DFT results

- Li2CdGeS4 (Pmn21): HSE06+D3 atomic volume 20.2 Å^3/atom; vs expt.: volume = 21.10 Å³/atom (296 K, diffraction)
- C₂Cs₂Pt (P-3m1): r2SCAN meta-GGA atomic volume 29.2 Å^3/atom; vs expt.: volume = 28.71 Å³/atom (diffraction)
- As₈In₇IrS₃₂ (I-4): r2SCAN+rVV10 atomic volume 25.1 Å^3/atom
- Mg₂PtSn (P6₃/mmc): r2SCAN meta-GGA atomic volume 19.5 Å^3/atom
- ordered Hf₀.₇₅Ti₀.₂₅O₂ (I-42m): r2SCAN meta-GGA atomic volume 10.9 Å^3/atom
- LiLa2Se3 (P-3m1): r2SCAN+rVV10 atomic volume 26.4 Å^3/atom
- Cu2CoO4 (Fd-3m): r2SCAN+U atomic volume 10.0 Å^3/atom
- BiLuO₃ (R3c): r2SCAN meta-GGA atomic volume 15.2 Å^3/atom
- CdSnO3 (Pnma): HSEsol atomic volume 11.8 Å^3/atom
- GeHgS (P2₁/m): HSE06 hybrid DFT atomic volume 26.9 Å^3/atom
- CdIn2SnP4 (I-42m): HSE06+D3 atomic volume 24.6 Å^3/atom
- As₂Bi₄Se₃ (P-3m1): r2SCAN+D4 atomic volume 28.9 Å^3/atom
- BeGeAsP (I212121): HSE06 hybrid DFT atomic volume 18.5 Å^3/atom
- CsO₆ScSe₂ (P6₃mc): r2SCAN+rVV10 atomic volume 16.9 Å^3/atom; vs expt.: CsO6ScSe2 (Pnma): volume = 17.12 Å³/atom (298 K, diffraction)
- LuO₆TaTi (P2₁/c): r2SCAN meta-GGA atomic volume 11.5 Å^3/atom
- Co₂MoTa₃ (Fmm2): r2SCAN meta-GGA atomic volume 14.9 Å^3/atom
- In₃Mg₂Zr (P4/mmm): r2SCAN meta-GGA atomic volume 22.3 Å^3/atom
- hcp Gd (P63/mmc): r2SCAN meta-GGA atomic volume 33.9 Å^3/atom; vs expt.: volume = 33.05 Å³/atom (106 K, diffraction)
- Ag₂₄CoO₃₂Sb₇ (P1): r2SCAN meta-GGA atomic volume 13.7 Å^3/atom
- Pd₂ScZn (I4/mmm): r2SCAN meta-GGA atomic volume 15.6 Å^3/atom
- FeO₄V-IV: r2SCAN+U atomic volume 9.9 Å^3/atom; vs expt.: FeO4V (Cmcm): volume = 11.86 Å³/atom (diffraction)
- Pd₆S (P-31c): r2SCAN meta-GGA atomic volume 15.3 Å^3/atom
- Ag₇CuGe₄S₈Se₄ (P1): r2SCANh atomic volume 22.9 Å^3/atom
- Ca₃In₂O₆ (Pmc2₁): HSEsol atomic volume 12.9 Å^3/atom
- Al₁₇N₃O₂₁ (P1): r2SCAN meta-GGA atomic volume 9.2 Å^3/atom
- NaNdMnWO6 (P21): r2SCAN+U atomic volume 12.3 Å^3/atom
- BaGaO₇ScZn₃ (P6₃mc): r2SCAN meta-GGA atomic volume 12.9 Å^3/atom
- InPt₆Sn (Fm-3m): r2SCAN meta-GGA atomic volume 16.2 Å^3/atom
- Ir₃Lu₂Ru (P6₃/mmc): r2SCAN meta-GGA atomic volume 17.2 Å^3/atom
- HoAgSeS (P3m1): r2SCAN+rVV10 atomic volume 24.3 Å^3/atom
- HfO₅Te (Cc): r2SCAN meta-GGA atomic volume 11.9 Å^3/atom
- CaO₈P₂Zn₂ (P-1): HSE06 hybrid DFT atomic volume 12.9 Å^3/atom